PBE+D3(BJ) predicts that SSe₅TiZr₂ (space group Cm, monoclinic) (at 2 gigapascals) has a volume of 22 Å³/atom.

PBEsol predicts that As₄Ba₃I₄P₂ (space group P3m1, trigonal) has a theoretical band gap of 0.0 eV.

PBEsol gives Hf₂O₈SiSn (space group P1̄, triclinic) (+1% biaxial strain in (010), no Poisson relaxation) (remark: doubtful) an energy relative to the unstrained cell of 3.103 meV/atom.

PET-OMat-S (machine-learned potential) predicts that AgAl₃Cu (space group P3m1, trigonal) has a lowest optical phonon at the zone centre (negative if imaginary) of 86.98 cm⁻¹.

PBEsol gives TiMoCo6 (space group P4/mmm) a volume of 11 Å³/atom.

PBE predicts that Hf4ZrN5 (space group Immm) has a volume of 12 Å³/atom.

In experiments on O3Y2 (Ia-3), the volume is 14.87 Å³/atom (diffraction). PBEsol gives O₃Y₂ (space group P4̄2₁c, tetragonal) a volume of 18 Å³/atom.

PBE predicts that Ta2Nb2C3Si (space group R3m) has a density of states within about 0.2 eV of the Fermi level of 0.542 states/eV per atom.